{"compound": "chalcopyrite CdGeP2", "space_group": "I-42d", "lab value": "band gap = 1.8 eV (0 K)", "method": "HSE06", "calculated smallest valence-to-conduction band separation at the same k-point [eV]": 1.75}
{"compound": "monoclinic NbBa2N3", "space_group": "C2/c", "method": "HSE06", "calculated smallest valence-to-conduction band separation at the same k-point [eV]": 2.93, "calculated fundamental gap including spin–orbit effects [eV]": 2.90}
{"compound": "Gd2W4O15", "space_group": "P-1", "method": "HSE06", "calculated smallest valence-to-conduction band separation at the same k-point [eV]": 4.63}
{"compound": "monoclinic In2TeSe2", "space_group": "Cc", "method": "HSE06", "calculated smallest valence-to-conduction band separation at the same k-point [eV]": 0.92}
{"compound": "YO(OH)", "space_group": "P21/m", "method": "HSE06", "calculated smallest valence-to-conduction band separation at the same k-point [eV]": 5.88, "calculated fundamental gap including spin–orbit effects [eV]": 5.82}
{"compound": "tetragonal Be2CaN2", "space_group": "I4/mcm", "method": "HSE06", "calculated smallest valence-to-conduction band separation at the same k-point [eV]": 3.79}
{"compound": "orthorhombic TlBF4", "space_group": "Pnma", "method": "HSE06", "calculated smallest valence-to-conduction band separation at the same k-point [eV]": 6.85}
{"compound": "zinc-blende SiC", "lab value": "smallest direct gap = 6.0 eV (3C, 298 K)", "method": "HSE06", "calculated smallest valence-to-conduction band separation at the same k-point [eV]": 5.72}
{"compound": "monoclinic GaZnAgSe3", "space_group": "Cm", "method": "HSE06", "calculated smallest valence-to-conduction band separation at the same k-point [eV]": 1.14}
{"compound": "triclinic NaPO3", "space_group": "P-1", "method": "HSE06", "calculated smallest valence-to-conduction band separation at the same k-point [eV]": 7.33}
{"compound": "triclinic Mo14La3O30", "space_group": "P-1", "method": "r²SCAN", "calculated smallest valence-to-conduction band separation at the same k-point [eV]": 0.38}
{"compound": "monoclinic ordered AgTe1.5S0.5", "space_group": "Cc", "method": "HSE06", "calculated smallest valence-to-conduction band separation at the same k-point [eV]": 0.60, "calculated fundamental gap including spin–orbit effects [eV]": 0.32}
{"compound": "La2MgTiO6", "space_group": "P21/c", "method": "r²SCAN+U", "calculated smallest valence-to-conduction band separation at the same k-point [eV]": 3.80, "calculated fundamental gap including spin–orbit effects [eV]": 3.79}
{"compound": "tetragonal PbCaTe2", "space_group": "P4/mmm", "method": "HSE06", "calculated smallest valence-to-conduction band separation at the same k-point [eV]": 1.39}
{"compound": "tetragonal TaCuAg2Te4", "space_group": "P-42m", "method": "HSE06", "calculated smallest valence-to-conduction band separation at the same k-point [eV]": 2.26}
{"compound": "monoclinic AlGa2AsTe3", "space_group": "Cm", "method": "HSE06", "calculated smallest valence-to-conduction band separation at the same k-point [eV]": 1.43}
{"compound": "HgGa4As4S", "space_group": "R3m", "method": "HSE06", "calculated smallest valence-to-conduction band separation at the same k-point [eV]": 1.03, "calculated fundamental gap including spin–orbit effects [eV]": 0.92, "density [g/cm³]": 5.75, "energy relative to the most stable decomposition products [meV/atom]": 5}
{"compound": "tetragonal CaRbAs", "space_group": "P4/nmm", "method": "HSE06", "calculated smallest valence-to-conduction band separation at the same k-point [eV]": 2.32}
{"compound": "orthorhombic Y2W3O12", "space_group": "Pbcn", "method": "HSE06", "calculated smallest valence-to-conduction band separation at the same k-point [eV]": 6.23}
{"compound": "cubic GaCsO2", "space_group": "Fd-3m", "method": "HSE06", "calculated smallest valence-to-conduction band separation at the same k-point [eV]": 4.83, "calculated fundamental gap including spin–orbit effects [eV]": 4.84}
{"compound": "monoclinic Ba(BrO3)2·H2O", "space_group": "C2/c", "method": "HSE06", "calculated smallest valence-to-conduction band separation at the same k-point [eV]": 6.06}
{"compound": "monoclinic Ba2GeAs2", "space_group": "P21/c", "method": "HSE06", "calculated smallest valence-to-conduction band separation at the same k-point [eV]": 1.17}
{"compound": "orthorhombic In2CdAg2S5", "space_group": "C2221", "method": "r²SCAN", "calculated smallest valence-to-conduction band separation at the same k-point [eV]": 0.90}
{"compound": "orthorhombic ZrPbO3", "space_group": "Amm2", "method": "HSE06", "calculated smallest valence-to-conduction band separation at the same k-point [eV]": 3.97, "calculated fundamental gap including spin–orbit effects [eV]": 3.41}
{"compound": "double perovskite YBa2SbO6", "method": "HSE06", "calculated smallest valence-to-conduction band separation at the same k-point [eV]": 5.83, "density [g/cm³]": 6.48, "energy relative to the most stable decomposition products [meV/atom]": -95}
{"compound": "chalcopyrite GaAgTe2", "lab value": "band gap = 1.32 eV (chalcopyrite, 300 K)", "method": "HSE06", "calculated smallest valence-to-conduction band separation at the same k-point [eV]": 1.18}
{"compound": "corundum-type In2O3", "space_group": "R-3c", "lab value": "In2O3 (cubic bixbyite, Ia-3): band gap = 2.7 eV (single crystal, photoemission)", "method": "HSE06", "calculated smallest valence-to-conduction band separation at the same k-point [eV]": 2.80}
{"compound": "trigonal GeSb4S7", "space_group": "P-3m1", "method": "HSE06+D3", "calculated smallest valence-to-conduction band separation at the same k-point [eV]": 0.61, "calculated fundamental gap including spin–orbit effects [eV]": 0.51, "density [g/cm³]": 4.86, "energy relative to the most stable decomposition products [meV/atom]": 94}
{"compound": "ZrSeS2", "space_group": "P21/m", "method": "HSE06+D3", "calculated smallest valence-to-conduction band separation at the same k-point [eV]": 1.20, "calculated fundamental gap including spin–orbit effects [eV]": 1.10, "density [g/cm³]": 4.63, "energy relative to the most stable decomposition products [meV/atom]": 59}
{"compound": "Cd4ZnS5", "space_group": "Cmc21", "method": "HSE06", "calculated smallest valence-to-conduction band separation at the same k-point [eV]": 2.37}
{"compound": "monoclinic In2CaI8", "space_group": "C2/m", "method": "HSE06", "calculated smallest valence-to-conduction band separation at the same k-point [eV]": 2.65}
{"compound": "hexagonal PmBr3", "space_group": "P63/mmc", "method": "HSE06", "remark": "4f levels left out", "calculated smallest valence-to-conduction band separation at the same k-point [eV]": 3.52, "calculated fundamental gap including spin–orbit effects [eV]": 3.51}